hexagonal ZnTe in P63mc, #186 / LDA / formation energy per atom: -0.42 eV per atom; vs experiment: ZnTe (zincblende, F-43m): formation enthalpy -120.5 kJ/mol (298 K)
TiRuGe in P4/nmm, #129 / r2SCAN (remark: without LO-TO splitting) / highest Γ-point phonon frequency: 279 1/cm
CuRu3 in P4/mmm, #123 / PBEsol / B_0: 280 GPa
brucite-type ZnH2O2 / PBE+D3(BJ) / volume: 8.1 Å^3/atom; vs experiment: ZnH2O2 (P212121): volume 10.72 Å³/atom (298 K, diffraction)
rutile MgF2 in P42/mnm / HSE06 / computed minimum direct energy gap: 9.332 eV; vs experiment: band gap 12.4 eV (reflectance)
AuSn3 in Pm-3m, #221 / r2SCAN / computed band gap: 0.00 eV
AuGa2 in Fm-3m, +1.5% uniaxial strain along [001] / PBEsol / volume: 18.8 Å^3/atom; vs experiment: unstrained AuGa2 (Fm-3m): volume 18.57 Å³/atom (diffraction)
AlB2-type ZrB2 / PBEsol / C33: 454.3 GPa / C44: 265.7 GPa / Voigt-Reuss-Hill Poisson ratio ν_VRH: 0.132 / speed of sound (longitudinal, polycrystalline): 9.637 km/s / transverse elastic wave velocity in the polycrystal: 6.275 km/s / Debye temperature (elastic): 948.3 K; vs experiment: C33 436 GPa (single crystal, 300 K, rectangular parallelepiped resonance), C44 247.5 GPa (single crystal, 300 K), Poisson's ratio 0.11 (polycrystal), Debye temperature 585 K (calorimetric, low temperature, acoustic modes only convention, low-temperature heat capacity)
C in R-3m, #166, pressure: 3 GPa / rev-vdW-DF2 / volume: 8.4 Å^3/atom; vs experiment: C (Fd-3m) at ambient pressure: volume 5.67 Å³/atom (diffraction)
NaCl-type ScSb, (110) plane strained biaxially by -0.5% / PBEsol (remark: without LO-TO splitting) / highest Γ-point phonon frequency: 228 1/cm
Zr4CN3 in P4/mmm / PW91 / DOS near E_F (about ±0.2 eV): 0.324 states/eV per atom
Ta2MoN3 in P-6, #174 / rVV10 / volume: 11.6 Å^3/atom
zincite (ZnO), -1.5% (0001) biaxial strain, out-of-plane dimension fixed / RPBE / strain energy: 4.603 meV per atom / average in-plane normal stress (+ tensile, − compressive): -4.247 GPa
CsCl-type TiRu / LDA / formation energy per atom: -0.76 eV per atom; vs experiment: formation enthalpy -154 kJ/mol, or -0.798 eV per atom (by calorimetry)
zinc-blende CdSe in F-43m, #216, pressure: 4.5 GPa / r2SCAN / volume: 26.7 Å^3/atom; vs experiment: CdSe (P63mc) at ambient pressure: volume 28.05 Å³/atom (diffraction)
NiCu2Al in F-43m / EAM (force field) (remark: without LO-TO splitting) / highest Γ-point phonon frequency: 278 1/cm
ordered Mg0.5Zn0.5O in R-3m, #166, uniaxially strained by -1.6% along [1-100] / PBEsol / computed band gap: 2.58 eV; vs experiment: Mg0.5Zn0.5O (alloy): band gap 4.5 eV (film, metastable solid solution)
RbH in Fm-3m, #225, using the CsH cell parameters / HSE06@PBE / computed band gap: 3.84 eV; vs experiment: unstrained RbH (Fm-3m): optical gap 4.91 eV (at an unstated temperature, by optical transmission)
TaSiC2 in P-6m2, #187 / r2SCAN+SOC / volume: 11.8 Å^3/atom
AlBP2 in P-4m2, #115, pressure: 15 GPa / HSEsol / computed minimum direct energy gap: 1.119 eV
2H delafossite CuGaO2 / WC (remark: doubtful) / hole eff. mass (directional harmonic avg.): 3.461 m_e
CdZn3O4 in P-43m / MS2 (remark: doubtful: the gap is so narrow that the bands may be inverted) / electron band mass: 0.06 m_e
D022 TaNi3 in I4/mmm / PET-OMat-S (machine-learned potential) / C44: 121.7 GPa / Voigt-Reuss-Hill Poisson ratio ν_VRH: 0.323 / speed of sound (longitudinal, polycrystalline): 5.353 km/s / transverse elastic wave velocity in the polycrystal: 2.739 km/s / Debye temperature (elastic): 395.6 K
cristobalite-type BPO4 in I-4, #82 / PBEsol (remark: doubtful) / α_c at room temperature: -2.405 ppm/K; vs experiment: linear thermal expansion coefficient 2.1 10⁻⁶/K (powder, along c, 298 to 1173 K, high-temperature X-ray diffraction)